Simulation summary

At the HSE06 hybrid DFT level, LiGa(BO3)(OH)·H2O in Cc shows a calculated minimum vertical gap between the valence and conduction bands of 6.68 eV and a calculated E_g^SOC of 6.44 eV.
At the r2SCAN meta-GGA level, Mg7NiO8 in P4/mmm shows a density of 4.00 g/cm³, a decomposition energy ΔE_d (compound minus competing phases) of 2 meV/atom and a cohesive energy per atom of 5.21 eV per atom.
According to r²SCAN+rVV10, the (20-1) facet of Rb2ZrTe3 in P2_1/c has a surface formation energy of 0.4 J m⁻².
At the DFT (PBEsol) level, the (11-23) facet of Zr3O2 in R-3c shows a surface formation energy of 1.7 J m⁻².
According to DFT (PBEsol), CrTa11N12 in R32 has a calculated band gap E_g of 0.0 eV.
According to HSE06 hybrid DFT, a neutral Y vacancy in Y2IrGe2 in C2/m has a change in net spin moment caused by a single vacancy of 0.00 μB.
At the r2SCAN meta-GGA level, Ba3SiO5 in I4/mcm shows a bulk modulus of 83 GPa.
According to r²SCAN+rVV10, FeB31N32 in C2 has a highest magnetic moment on any atom of 3.27 μB.
At the a calculation of Ce³⁺'s light (r²SCAN+U ΔSCF and a learned potential's force constants) level, BaGdCl5 in C2/c shows a width per band of the emission doublet of trivalent cerium at 300 K of 151 meV.
According to r²SCAN+U, the (01-12) facet of alpha-ferric oxide in R-3c has an E_ads (CO, metal/metalloid ion site) of -0.42 eV.
According to r²SCAN+U+rVV10, Mn5SnCl12 in C2/m has a mean atomic volume of 24 Å3/atom.
At the NEVPT2 level, CaSc2O4 (calcium scandate) in Pnma shows a vertical excitation energy to the ⁴T2 state of Cr(III) of 2.023 eV and a ⁴A2→⁴T1(F) transition energy of Cr³⁺ of 3.03 eV.
According to r²SCAN+rVV10, Ag2S (silver sulfide) in P2_12_12_1 has an elastic shear modulus of 18 GPa and a Young's modulus of 51 GPa.
According to r2SCAN meta-GGA, W2Mo3Si3 in Ibam has a mean atomic volume of 14 Å3/atom.
According to r2SCAN meta-GGA, the (010) facet of PbZrO4 in Pnc2 (on: cation) has an E_ads (H2O, metal/metalloid ion site) of -1.07 eV, an E_ads (NH3, metal/metalloid ion site) of -0.87 eV and an E_ads(H2O) − E_ads(NH3) on a metal or metalloid ion of -0.20 eV.
According to r2SCAN meta-GGA, the (116) facet of ScMn2B2 in I4/mmm has a work function Φ of 3.9 eV.
According to r2SCAN meta-GGA, half-Heusler NbCoSb has a density of 8.64 g/cm³, a decomposition energy ΔE_d (compound minus competing phases) of 159 meV/atom, a cohesive energy per atom of 4.76 eV per atom and an electronic density of states at the Fermi level N(E_F) of 1.14 per eV per atom. As measured, it has a density of 8.844 g/cm³ (half-Heusler, polycrystal, from lattice constant, hot pressed at 900 C, X-ray density).
At the r2SCAN meta-GGA level, Li2FeI4 in P-42m shows a bulk modulus of 12 GPa.
According to the study of a defect (r²SCAN, along one configuration coordinate), N substituting for O in Ca3Si2O7 (tricalcium disilicate) in P2_1/c has a FWHM of the defect emission band at 300 K of 0.78 eV and a defect electron-phonon coupling strength (Huang-Rhys S) of 17.4.
At the r2SCAN meta-GGA level, LaNi in Cmcm shows an elastic shear modulus of 13 GPa and a Young's modulus of 36 GPa.
At the r²SCAN+rVV10 level, La2ZnBi4 in P-4m2 (face: (0 0 1), rich: Bi) shows a surface energy of the most stable (001) termination in the Bi-rich limit of 0.64 J m⁻² and a work function Φ of the lowest-energy (001) surface termination at the Bi-rich limit of 3.95 eV.
At the r2SCAN meta-GGA level, BiNi7S16 in R-3 shows an E_f of -0.3 eV per atom.
At the r²SCAN+rVV10 level, a neutral vacant Te site in LaBi3Te6 in R3m shows a change in net spin moment caused by a single vacancy of 0.00 μB.
At the r2SCAN meta-GGA level, the (11-1) facet of SnTe5 in P2/m shows a surface formation energy of 0.2 J m⁻².